1. rhombohedral In2Ga2AlAs5 (#160): PBE0 computed largest spacing between adjacent energy levels near the Fermi level 1.520 eV, computed electronic gap between occupied and empty levels 1.520 eV
2. 15R-carborundum, neutral C self-interstitial (C(i)), calculated in a cell of 40 atoms: DFT-LDA (remark: doubtful: the moment doesn't fit the electron count, so bands are partly filled on this k-mesh) computed largest spacing between adjacent energy levels near the Fermi level 0.838 eV, computed electronic gap between occupied and empty levels 0.000 eV [experimental value: undoped SiC (15R, R3m): band gap = 3.05 eV (indirect, exciton gap)]
3. orthorhombic ordered In0.2Ga0.8P (#44): HSE06@PBE computed largest spacing between adjacent energy levels near the Fermi level 2.016 eV, computed electronic gap between occupied and empty levels 2.016 eV
4. monoclinic LaGd3O6 (#6), N on the O site (N(O)) (site 1 of 6), 1/18 substitution: HSE06 hybrid DFT (remark: doubtful) computed largest spacing between adjacent energy levels near the Fermi level 2.341 eV
5. Hf3ZrO8 (Pmm2), neutral O vacancy (site 6 of 6), 24-atom cell: DFT-LDA computed largest spacing between adjacent energy levels near the Fermi level 2.498 eV, computed electronic gap between occupied and empty levels 1.030 eV
6. HfO2 (P42/nmc): HSE06@PBE computed largest spacing between adjacent energy levels near the Fermi level 6.541 eV, computed electronic gap between occupied and empty levels 6.541 eV [experimental value: HfO2 (phase not stated): band gap = 5.6 eV (approximate, gate dielectric)]
7. monoclinic SnGe3Se3Te (#6): rSCAN computed largest spacing between adjacent energy levels near the Fermi level 0.633 eV, computed electronic gap between occupied and empty levels 0.633 eV
8. orthorhombic lithium magnesium nitride (#62), neutral Li vacancy (V(Li)), calculated in a cell of 24 atoms: HSE06 hybrid DFT computed largest spacing between adjacent energy levels near the Fermi level 3.173 eV, computed electronic gap between occupied and empty levels 0.000 eV [experimental value: undoped LiMgN (alloy, Fm-3m): band gap = 3.2 eV (photoacoustic spectroscopy)]
9. trigonal trilithium hexafluoroferrate (#162): HSE06 hybrid DFT (remark: doubtful) computed largest spacing between adjacent energy levels near the Fermi level 4.939 eV
10. rhombohedral ordered Mg0.4Zn0.6O (#160), N on the O site (N(O)) (site 4 of 5), x_N = 20%: DFT (PBE) computed largest spacing between adjacent energy levels near the Fermi level 0.266 eV, computed electronic gap between occupied and empty levels 0.000 eV [experimental value: Mg0.4Zn0.6O (alloy, wurtzite, P63mc): optical gap = 4.35 eV (film, 298 K, direct-gap plot, excitonic edge, barrier layer, optical transmittance)]
11. rhombohedral HgZnSeTe (#160), neutral Te-on-Se antisite (Te(Se)), calculated in a cell of 28 atoms: HSE06 hybrid DFT computed largest spacing between adjacent energy levels near the Fermi level 0.825 eV, computed electronic gap between occupied and empty levels 0.825 eV
12. rhombohedral K2CaC2O6 (#166), Ba on the K site (Ba(K)), 1/8 substitution: DFT (PBE) computed largest spacing between adjacent energy levels near the Fermi level 4.290 eV, computed electronic gap between occupied and empty levels 0.000 eV
13. Al2PAs (Cm), neutral Al vacancy (site 2 of 6), 48-atom cell: DFT (PBEsol) computed largest spacing between adjacent energy levels near the Fermi level 0.977 eV, computed electronic gap between occupied and empty levels 0.000 eV
14. In3GaSe4 (P3m1), neutral O interstitial, 32-atom cell: revPBE+D3 computed largest spacing between adjacent energy levels near the Fermi level 0.626 eV, computed electronic gap between occupied and empty levels 0.626 eV
15. ilmenite-type lithium metaarsenate (#148): RPBE computed largest spacing between adjacent energy levels near the Fermi level 4.056 eV, computed electronic gap between occupied and empty levels 4.056 eV
16. monoclinic YScTa2O8 (#3), Zr on the Sc site (Zr(Sc)), 1/4 substitution: HSE06 hybrid DFT computed largest spacing between adjacent energy levels near the Fermi level 5.522 eV, computed electronic gap between occupied and empty levels 0.000 eV, cell spin magnetic moment 1 Bohr magnetons, maximum atom-resolved spin moment 0.075 Bohr magnetons
17. trigonal ordered Si0.5Ge0.5 (#164): PBE0@PBE computed largest spacing between adjacent energy levels near the Fermi level 1.754 eV, computed electronic gap between occupied and empty levels 1.754 eV [experimental value: Si0.5Ge0.5 (alloy, amorphous): optical gap = 1.43 eV (film, hydrogenated a-Si,Ge:H, about 50 at.% Ge, magnetron sputtered, Tauc plot)]
18. Ga2AlN3 (I-4m2): PBE+D3(BJ) computed largest spacing between adjacent energy levels near the Fermi level 2.562 eV, computed electronic gap between occupied and empty levels 2.562 eV [experimental value: Ga2AlN3 (alloy, P63mc): band gap = 4.09 eV (film, photoluminescence peak)]
19. Mg3Zn2O5 (R-3m), neutral Zn vacancy, 40-atom cell: HSEsol computed largest spacing between adjacent energy levels near the Fermi level 3.582 eV, computed electronic gap between occupied and empty levels 0.000 eV, cell spin magnetic moment 2 Bohr magnetons, maximum atom-resolved spin moment 0.340 Bohr magnetons
20. monoclinic YScIn2N4 (#6), C on the N site (C(N)) (site 5 of 8), x_C = 12.5%: r2SCAN meta-GGA computed largest spacing between adjacent energy levels near the Fermi level 0.984 eV, computed electronic gap between occupied and empty levels 0.000 eV
21. zircon-type ZrSiO4, N on the O site (N(O)), 1/24 substitution: HSE06@PBE computed largest spacing between adjacent energy levels near the Fermi level 3.260 eV, computed electronic gap between occupied and empty levels 2.352 eV, cell spin magnetic moment 1 Bohr magnetons, maximum atom-resolved spin moment 0.273 Bohr magnetons [experimental value: undoped ZrSiO4 (body-centred tetragonal, I41/amd): band gap = 6.5 eV (approximate experimental value)]
22. Sn2GeSeTe2 (P3m1): SCAN computed largest spacing between adjacent energy levels near the Fermi level 0.386 eV, computed electronic gap between occupied and empty levels 0.386 eV
23. hexagonal yttrium(III) nitride (#194): DFT-LDA computed largest spacing between adjacent energy levels near the Fermi level 0.587 eV, computed electronic gap between occupied and empty levels 0.587 eV [experimental value: YN (Fm-3m): band gap = 1.5 eV]
24. monoclinic ordered GeS0.5Te0.5 (#8): DFT (PBE) computed largest spacing between adjacent energy levels near the Fermi level 0.392 eV, computed electronic gap between occupied and empty levels 0.392 eV
25. monoclinic ordered Al0.4Ga0.6As (#8): HSE03 computed largest spacing between adjacent energy levels near the Fermi level 1.248 eV, computed electronic gap between occupied and empty levels 1.248 eV [experimental value: Al0.4Ga0.6As (alloy, F-43m): band gap = 1.92 eV (film, 296 K, band-edge photoluminescence peak energy, composition by AES)]
26. Sn3PbO4, neutral Sn vacancy (V(Sn)) (site 2 of 2) in a sheet, calculated in a cell of 32 atoms: HSE06@PBE computed largest spacing between adjacent energy levels near the Fermi level 1.950 eV, computed electronic gap between occupied and empty levels 1.716 eV
27. MoSSe, sheet: HSEsol computed largest spacing between adjacent energy levels near the Fermi level 2.115 eV, computed electronic gap between occupied and empty levels 2.115 eV
28. diamond cubic Si (Fd-3m): AM05 computed largest spacing between adjacent energy levels near the Fermi level 0.519 eV, computed electronic gap between occupied and empty levels 0.519 eV [experimental value: band gap = 1.12 eV (adamantine, 300 K)]
29. monoclinic MgCdZn2O4 (#6), In on the Cd site (In(Cd)) (site 1 of 2), 1/4 substitution: DFT-LDA computed largest spacing between adjacent energy levels near the Fermi level 0.677 eV, computed electronic gap between occupied and empty levels 0.000 eV
30. monoclinic ordered Si0.5Ge2.5N4 (#6), Sb on the Ge site (Sb(Ge)) (site 2 of 5), x_Sb = 20%: PBE0 (remark: doubtful) computed largest spacing between adjacent energy levels near the Fermi level 1.480 eV
31. wurtzite H4NF: HSE06@PBE computed largest spacing between adjacent energy levels near the Fermi level 8.017 eV, computed electronic gap between occupied and empty levels 8.017 eV
32. monoclinic ferroelectric SnPS3, neutral S vacancy (V(S)) (site 3 of 6), calculated in a cell of 40 atoms: r2SCAN+rVV10 computed largest spacing between adjacent energy levels near the Fermi level 2.079 eV, computed electronic gap between occupied and empty levels 2.079 eV